Simulation summary

## Ag3AuPt2 in P4/mmm, no. 123, at 3 GPa
r²SCAN+SOC results
V/N: 16 Å3/atom

## A15 Mo3Ge
DFT (PBEsol) results
density of states within about 0.4 eV of the Fermi energy: 0.505 states/eV per atom
shear modulus (VRH average): 128.0 GPa
Young's modulus (Voigt–Reuss–Hill average): 329.4 GPa
elastic modulus C11: 470.0 GPa
elastic modulus C12: 152.0 GPa
elastic modulus C44: 110.6 GPa

## SrCu2SiS4 in I-42m, +2.4% biaxial strain in the (001) plane
DFT (r2SCAN) results
ε_zz (z normal to the (001) plane): -3.978 %

## BaSrHgP2 in Cmc21
PBEsol+D3(BJ) results
V/N: 26 Å3/atom

## RbZnAs in P-6m2
DFT (PBEsol) results
compression modulus: 34 GPa

## silver aluminum oxide (AgAlO2) in P63/mmc, no. 194
DFT (r2SCAN) results
V/N: 11 Å3/atom
experiment: volume 11.09 Å³/atom (diffraction)

## cesium graphite (CsC8) in P6/mmm, no. 191
optB86b-vdW results
V/N: 14 Å3/atom

## CuNi2Y3 in P4/mmm, no. 123
PET-OMat-S (machine-learned potential) results
formation energy from the elements: -0.3 eV per atom

## ZrSn2S2Se4 in P3m1
HSE06+D3(BJ) results
V/N: 23 Å3/atom

## TlK2AsCl6 in R3, no. 146, +1.6% biaxial (11-20) strain at constant perpendicular cell length
DFT (r2SCAN) results
remark: without LO-TO splitting
highest Γ-point phonon frequency: 251 1/cm

## Nb5Ta in C2/m, no. 12
DFT (r2SCAN) results
average distance from the Ta site to its 14 nearest neighbors: 3.047 Å

## IGZO (InGaZnO4) in R3m, no. 160, +1.5% strain along [1-100], no Poisson relaxation
DFT (PBEsol) results
remark: without LO-TO splitting
highest Γ-point phonon frequency: 615 1/cm

## Zn2Ba2PSbF2 in P4mm, no. 99
hybrid DFT (HSE06) results
formation energy from the elements: -2.0 eV per atom

## Fe2P-type Pd2Ge
BEEF-vdW results
formation energy from the elements: -0.5 eV per atom

## KCsS in R-3m, no. 166, keeping the CsRbS lattice
hybrid DFT (HSE06) results
calculated band-gap energy: 2.9 eV

## AlKRbF5 in Pmmm, no. 47
r²SCAN+D3(BJ)-ATM results
remark: without LO-TO splitting
highest Γ-point phonon frequency: 638 1/cm